In experiments on unstrained Fe3Ga (Pm-3m), the volume is 12.67 Å³/atom (diffraction). Within MACE-MPA-0 (machine-learned potential), L12 Fe3Ga (Pm-3m) (-1.5% biaxial strain in the (001) plane) is found to have a mean atomic volume of 12 Å³ per atom.
Within SevenNet-l3i5 (machine-learned potential), VMgPCl (No. 123) (-0.75% (001) biaxial strain) (remark: doubtful: it relaxed to a cell whose proportions differ from the given one's by over 8%) is found to have a mean atomic volume of 19 Å³ per atom.
BaSrTi2O6 (Amm2) (+3% biaxial strain in the (001) plane) was studied in PET-OMat-S (machine-learned potential), where its mean atomic volume equals 14 Å³ per atom.
Within DFT-PBE, Zr2GeSiO8 (I-4) (-3% biaxial strain in the (001) plane) is found to have a mean atomic volume of 10 Å³ per atom.